First-principles data

LaHgSbS (#166) | MACE-MPA-0 (machine-learned potential) | G_Hill: 12.10 GPa | Young's modulus (Voigt–Reuss–Hill average): 33.65 GPa | elastic stiffness coefficient c11: 78.50 GPa | elastic stiffness coefficient c12: 55.19 GPa | elastic stiffness coefficient c13: 31.31 GPa | elastic stiffness coefficient c33: 73.59 GPa
Pb6S5Se (C2/m) | r2SCAN meta-GGA (remark: doubtful) | m_h* (harmonic average over directions): 0.148 m₀
LuTaN2O (P21/c) | MACE-MPA-0 (machine-learned potential) | ΔH_f: -2.07 eV atom⁻¹
Hf3Ta2WN6 (#156) | SevenNet-l3i5 (machine-learned potential) (remark: without LO-TO splitting) | ω_max(Γ): 761 1/cm
Cd2ZnS2Te (#156), [1-100] axis strained uniaxially by -1.5% | DFT-LDA | strain energy: 0.777 meV per atom | longitudinal stress in uniaxial tension (+) or compression (−): -0.727 GPa
UHg2 (#191) | HSE06 hybrid DFT (remark: doubtful; without LO-TO splitting) | ω_max(Γ): 110 1/cm
Co2Pt2PdNi (#99), (001) plane strained biaxially by +1.5%, remaining dimensions unchanged | DFT-LDA | density of states N(E) averaged over approximately E_F ± 0.2 eV: 1.224 states/eV per atom | spin polarisation near the Fermi level: -58.11 % | maximum site-projected spin moment: 1.890 μ_B
Al2SSe2 (#109), under an applied pressure of 1 GPa | M06 | calculated energy band gap: 4.19 eV
Sr4MgZn3Ge4 (#15) | r2SCAN meta-GGA | ΔH_f: -0.60 eV atom⁻¹
AuAg4 (#71) | DFT (PBEsol) | ΔH_f: -0.03 eV atom⁻¹
wurtzite magnesium telluride, sheared by +5.4% between the [1-100] and [11-20] axes | r2SCAN meta-GGA | m_h* (harmonic average over directions): 0.569 m₀ | strain energy: 4.026 meV per atom | shear stress τ: 0.708 GPa
SnTi3C2Se2 (#156) | DFT-LDA (remark: doubtful: it includes the strain energy of another functional's geometry) | ΔH_f: -0.71 eV atom⁻¹
PtCo2Ni2Si10 (#160) | revTPSS | calculated energy band gap: 0.00 eV
NpCo2 (#227) | HSE12s | calculated energy band gap: 0.00 eV
Ag5Se2Cl (#12), +1.6% (001) biaxial strain | HSE06 hybrid DFT | calculated energy band gap: 1.51 eV
C6H8Cl2N2Pd (#13), +2% (010) biaxial strain | optB88-vdW | calculated energy band gap: 1.34 eV
β-tin selenide | mBJ | electron effective mass m*: 0.21 m₀
C16H4Cl4N4 (P-1), at 1 GPa | r2SCAN meta-GGA | calculated direct gap E_g,dir: 1.766 eV
C12H18Cd2Cl4N6S2 (#2) | HSE06+D3 | cell parameter a: 7.796 Å | b-axis lattice constant: 8.645 Å | c-axis lattice parameter: 8.730 Å | ρ: 2.097 g/cm3 | mean nearest-neighbour distance: 1.341 Å; vs measured: a = 7.744, b = 8.687, c = 8.756 Å (single crystal, 150 K, single-crystal X-ray diffraction, on the paper's own axes)
MnVO4 (Pmc21) | r2SCAN-L | density of states N(E) averaged over approximately E_F ± 0.4 eV: 0.344 states/eV per atom | spin polarisation near the Fermi level: 51.20 % | maximum site-projected spin moment: 2.849 μ_B
Sr3Fe2O5 (#65) | DFT (PBEsol) | ΔH_f: -2.12 eV atom⁻¹
manganese distannide (#140), +1.2% (110) biaxial strain | mBEEF | density of states N(E) averaged over approximately E_F ± 0.2 eV: 0.649 states/eV per atom | spin polarisation near the Fermi level: -36.69 % | maximum site-projected spin moment: 3.746 μ_B; vs measured: unstrained MnSn2 (I4/mcm): ordered moment 2.33 μB (for Mn)
silicon pyrophosphate (#176), (0001) plane strained biaxially by +2%, remaining dimensions unchanged | HSE06@PBE | calculated energy band gap: 7.87 eV
C8H7NO2 (#4), under an applied pressure of 1 GPa | evGW0@r2SCAN | calculated energy band gap: 4.79 eV